We ran DD-RSH-CAM on Cu replacing Ge in post-perovskite magnesium metagermanate [Cmcm] (1 out of 6) (remark: doubtful) and found that its calculated largest spacing between adjacent energy levels near the Fermi level is 2.740 eV and its calculated electronic gap between occupied and empty levels is 0.000 eV. Experimentally, undoped MgGeO3 (Pbca) has an optical gap of 5.68 eV (polycrystal, 295 K, diffuse reflectance).

We ran TM on Na replacing Ti in cubic titanium trialuminide (1 out of 8) and found that its substitution energy E_sub is 2.00 eV.

When a neutral Ba antisite on the Sr site in BaCa4Sr4 [I4/mmm] (27 atoms/cell) is calculated with r²SCAN+SOC, the near-Fermi-level density of states (DOS, window half-width ≈ 0.4 eV) is 1.225 states/eV per atom.

We ran DFT-r2SCAN on LaNiO3 [R-3c] and found that its unit-cell parameter a is 5.465 Å, its unit-cell edge length c is 13.07 Å, its mass density is 7.240 g/cm3, its nearest-neighbor distance averaged over all atoms is 2.039 Å and its mean Ni–neighbor distance (6 nearest neighbors) is 1.940 Å. Measurements on it find a = 5.457, c = 13.146 Å (rhombohedral, hexagonal axes) and a density of 7.212 g/cm³ (perovskite, from unit-cell volume).